{"compound": "cubic N1 Pd1 V3", "space_group": "Pm-3m, cubic", "method": "PET-OMAD-S (machine-learned potential)", "Hill shear modulus [GPa]": 77.39, "aggregate Young's modulus Y (VRH) [GPa]": 208.9, "second-order elastic constant C11 [GPa]": 399.4, "second-order elastic constant C12 [GPa]": 148.6, "second-order elastic constant C44 [GPa]": 55.44, "Poisson's ratio from the Hill-averaged bulk and shear moduli": 0.350}
{"compound": "hcp Al", "space_group": "P63/mmc", "system": "+1.6% uniaxial strain along [0001], other dimensions held", "method": "HISS", "remark": "without LO-TO splitting", "highest phonon wavenumber at q = 0 (without LO–TO splitting) [cm⁻¹]": 299}
{"compound": "monoclinic Au1 Li1 Sb2", "space_group": "C2/m, monoclinic", "method": "DFT-r2SCAN", "DOS within ~0.2 eV of EF [states/eV per atom]": 0.377, "mean carrier speed at the Fermi energy [10⁵ m/s]": 7.300}
{"compound": "tetragonal Co1 H2 Ti2", "space_group": "I4/mmm, tetragonal", "method": "DFT-PBEsol", "remark": "without LO-TO splitting", "highest phonon wavenumber at q = 0 (without LO–TO splitting) [cm⁻¹]": 1287}
{"compound": "orthorhombic Cd4 Hg1 S4 Te1", "space_group": "Imm2, orthorhombic", "system": "+1% isotropic strain within the (001) plane", "method": "Stillinger-Weber (force field)", "remark": "without LO-TO splitting", "highest phonon wavenumber at q = 0 (without LO–TO splitting) [cm⁻¹]": 374}
{"compound": "alpha-beryllium oxide", "system": "+2% [1-100] uniaxial strain, lateral dimensions fixed", "expt.": "unstrained BeO (wurtzite, P63mc): band gap = 10.6 eV", "method": "DFT-r2SCAN", "computed lowest direct bandgap [eV]": 8.300}
{"compound": "monoclinic Pb2ZrTiO6 (PZT 50/50)", "space_group": "Pm, monoclinic", "method": "DFT-r2SCAN", "average distance from Ti to its 5 nearest neighbors [Å]": 1.928, "average distance from Zr to its 5 nearest neighbors [Å]": 2.037}
{"compound": "cubic Fe1 Hf1 In1 Ir1", "space_group": "F-43m, cubic", "system": "+1.2% isotropic strain within the (110) plane", "method": "PET-MAD-S 1.6 (machine-learned potential)", "strain-induced change in total energy [meV atom⁻¹]": 4.906, "⟨σ∥⟩ (tension positive) [GPa]": 4.046}